First-principles data

Q: What does DFT (PBEsol) give for BaAg2Br8 (I422) (-1% uniaxial strain along [110]) (remark: without LO-TO splitting)?
A: The highest Γ-point phonon frequency is 218 cm-1.

Q: What does r²SCAN+D3(BJ) give for SiP (P-3m1)?
A: The mean atomic volume is 20.4 Å³/atom.
When SiP (Cmc21) is measured, the volume is 20.64 Å³/atom (293 K, diffraction).

Task: estimate the r²SCAN+SOC result for WVSb4 (Cm, No. 8).
Answer: D(E) averaged from about 0.2 eV below to about 0.2 eV above EF 0.469 states/eV per atom

Task: estimate the MACE-MPA-0 (machine-learned potential) result for ordered Zn0.2Cd0.8S0.2Se0.8 (Imm2, No. 44) (remark: without LO-TO splitting).
Answer: highest Γ-point phonon frequency 256 cm-1

Q: What does rev-vdW-DF2 give for Mn2Ge (P63/mmc) (+1% biaxial strain in the (0001) plane)?
A: The D(E) averaged from about 0.2 eV below to about 0.2 eV above EF is 0.957 states/eV per atom, the spin polarization ratio near the Fermi energy is -16.72 %, the largest atomic spin magnetic moment is 2.316 μB, the strain energy is 2.857 meV/atom and the direction-averaged in-plane stress σip (positive for tension) is 3.950 GPa.

Q: What does r2SCAN meta-GGA give for Mg3Zn2 (P-3m1)?
A: The ρλ product along [001] is 23.79 10⁻¹⁶ Ω m².

Q: What does DFT (PBEsol) give for ordered BeS0.2Se0.8 (R3m, No. 160)?
A: The compression modulus is 83 GPa.

Task: estimate the r2SCAN meta-GGA result for Mn2N (dimanganese nitride) (Pnnm, No. 58) (remark: without LO-TO splitting).
Answer: highest Γ-point phonon frequency 538 cm-1

Q: What does HSE06 hybrid DFT give for InGa3Sb3As (Pmm2) (+0.75% uniaxial strain along [100])?
A: The theoretical E_gap is 0.25 eV.

Q: What does rVV10 give for IBrCl2 (P-1) (remark: doubtful)?
A: The direction-averaged hole mass mh (harmonic mean) is 2.456 m₀.

Q: What does DFT (PBEsol) give for AlRuTi4N2 (P-6m2, No. 187)?
A: The single-crystal elastic constant C33 is 378.0 GPa, the single-crystal elastic constant C44 is 24.15 GPa and the ν (Hill average) is 0.344.

Task: estimate the PET-MAD-S 1.6 (machine-learned potential) result for Al4TaZr (F-43m, No. 216).
Answer: compression modulus 133 GPa

Q: What does PBE0+SOC give for CsSnO6I (P312) (remark: without LO-TO splitting)?
A: The highest Γ-point phonon frequency is 713 cm-1.

Task: estimate the HSE06 hybrid DFT result for ottemannite (ditin trisulfide) (+1.5% uniaxial strain along [010], other dimensions held).
Answer: average nearest-neighbor distance 2.552 Å, smallest first-neighbour distance of sulfur 2.505 Å and distance from sulfur to the furthest atom in its first coordination sphere 2.678 Å

Task: estimate the r2SCAN meta-GGA result for BaSr3Ag4P2As2 (Cm).
Answer: average electron effective mass 0.05 m₀

Task: estimate the PBEsol+DMFT result for Mg2TiTaN4 (P2/m).
Answer: largest long-lived d-shell local moment in the paramagnetic state 0.067 μB, instantaneous d-shell moment (maximum over sites) 1.341 μB and effective mass enhancement 1.075